Calculated properties

vdW-DF-cx run on PbSc4AsTe2 [P2/m] finished: density of states N(E) averaged over approximately EF ± 0.2 eV = 0.411 states/eV per atom
PBEsol+DMFT run on CrPt9Au2 [P4/mmm], on the lattice of CrPt9Cu2 finished: long-time d-shell moment in the paramagnet (maximum over sites) = 2.790 μ_B, largest instantaneous d-shell moment m_inst = 3.208 μ_B
MACE-MPA-0 (machine-learned potential) run on Cr3Mn3Ge2 [R32] finished: second-order elastic constant C44 = 97.05 GPa, Poisson's ratio (Hill) = 0.211, longitudinal sound velocity vl (polycrystalline) = 5.590 km s⁻¹, isotropic aggregate VS = 3.385 km s⁻¹, Debye temperature from elastic wave velocities = 480.8 K
SOGGA run on Y5NiSe4 [I4/m], +2.4% biaxial strain in the (001) plane, other dimensions held finished: density of states N(E) averaged over approximately EF ± 0.2 eV = 0.762 states/eV per atom
HSE06 run on Ni4RhTa [F-43m], under biaxial strain of +1% in the (111) plane finished: density of states N(E) averaged over approximately EF ± 0.2 eV = 0.621 states/eV per atom, strain energy = 3.209 meV/atom, avg. in-plane stress (+ = tension) = 4.207 GPa
r2SCAN run on Al3As2Sb [P31m] finished: crystallographic density Dx = 3.909 g cm⁻³, average nearest-neighbour interatomic distance = 2.491 Å, lattice parameter a = 7.137 Å, cell length c = 6.790 Å, average nearest-neighbor distance at the 4-coordinate Al site = 2.534 Å
PBEsol run on monoclinic WNiO4, P = 2 GPa finished: largest single-site spin moment (m_max) = 1.499 μ_B [expt.: WNiO4 (P2/c): ordered moment = 2.25 μB (for Ni, by neutron diffraction, on a single crystal)]
PBEsol run on Ir3SmB [Pm-3m] finished: bulk modulus B = 228 GPa